Simulation summary

ZrSnSi2O8 in Cm by GGA-PBE → calculated density 2.382 g/cm³, nearest-neighbor distance averaged over all atoms 1.708 Å, lattice constant a 13.53 Å, b-axis length 5.824 Å, unit-cell parameter c 9.465 Å, conventional-cell β 132.5 °
diamond cubic Si, (001)-oriented surface, 5.5 Å slab, dangling bonds saturated with H by HSE06@PBE → EA 3.1 eV
In4P2AsSb in P-42m, Sn_Sb, sublattice concentration 1/4 by r²SCAN → lattice constant a 6.111 Å, unit-cell parameter c 6.141 Å, average bond length at the dopant site (4 nearest neighbors) 2.729 Å, relative change in volume per atom 0.089 %
hcp Hf, (11-20)-oriented surface, 6.4 Å slab by GGA-PBE (remark: doubtful) → N(E) within ~0.2 eV of EF 0.944 states/eV per atom
PbSiGe6 in Amm2 by r²SCAN → average bond length from Pb to its 4 closest atoms 2.626 Å
PI3 in R-3 by r2SCAN+D3(BJ) → GH 5.55 GPa, E_Hill 13.47 GPa, single-crystal elastic constant C11 18.92 GPa, single-crystal elastic constant C12 4.61 GPa, single-crystal elastic constant C13 3.35 GPa, single-crystal elastic constant C33 12.21 GPa
TaW2MoSe8 in Pmm2, v_W^{0} (site 2 of 2), periodic cell with 24 atoms by PBE+D3(BJ) → mean outward NN displacement Δr around the defect -0.038 Å, max. displacement of host atoms 0.046 Å
GaAl2P3 in Imm2, (010) surface, 5.8 Å film by LDA → computed direct gap Eg,dir 0.626 eV
MgF2 in Imma, Zn_Mg, sublattice concentration 1/8 by PBE+D4 → computed widest band gap in the vicinity of the Fermi level 5.796 eV, computed energy separation between the highest filled and lowest empty states 5.796 eV [observed: undoped MgF2 (P42/mnm): band gap 12.4 eV (reflectance)]
ZB InAs, (110)-oriented surface, 10.9 Å slab by LDA → computed band-gap energy 0.5 eV [observed: bulk InAs (F-43m): band gap 0.36 eV]
TaNbN2 in P-6m2, (11-20)-oriented surface, 7.3 Å slab by LDA → work function 4.5 eV
GeSi7 in R3, v_Ge^{0}, periodic cell with 32 atoms by GGA-PBE → N(E) within ~0.4 eV of EF 0.182 states/eV per atom
PtSn4 in Ccce, (110)-oriented surface, 8.3 Å slab by PW91 → work function 4.2 eV [observed: PtSn4 (orthorhombic PtSn4, Ccce): work function 4.7 eV (film, (010) face, photoemission secondary electron cut-off)]
Au3CuSn4 in C2/m, (100) surface, 16.1 Å film by GGA-PBEsol → nearest-neighbor distance averaged over all atoms 2.666 Å, distance between the top and bottom atomic planes of the slab 15.62 Å, minimum interatomic distance 2.532 Å
C11b NbSi2 in I4/mmm by GGA-PBEsol → lattice constant a 3.256 Å, unit-cell parameter c 8.205 Å
chalcopyrite CuInSe2 in I-42d, (110) surface, 4.1 Å film by GGA-PBE (remark: doubtful: it includes the strain energy of another functional's geometry) → surface energy per unit area 0.3 J m-2
CoAg in R-3m by GGA-PBE → net spin moment 0.9 μB per atom
LiFe2ZnAs2 in Pmma, (110)-oriented surface, 3.8 Å slab by MACE-MPA-0 (machine-learned potential) → surface energy per unit area 1.0 J m-2
CdI2-type H2ZnO2 by HSE06@PBE → computed band-gap energy 4.6 eV
zinc-blende TiC in F-43m, (110) surface, 6.7 Å film by r²SCAN → computed band-gap energy 0.5 eV
ZnBi2Te4 in R-3m, 2D sheet, 2-layer stack by GGA-PBE → E_vac − E_VBM 4.8 eV
KLiBi2O6 in R32 by r²SCAN → ΔEf -1.2 eV per atom
MoSiC2 in P3m1, (11-20)-oriented surface, 9.4 Å slab by GGA-PBE → work function 4.5 eV
Ni3In2Sb2 in C2/m, (001) surface, 9.9 Å film by r²SCAN → nearest-neighbor distance averaged over all atoms 2.520 Å, distance between the top and bottom atomic planes of the slab 7.921 Å, minimum interatomic distance 2.448 Å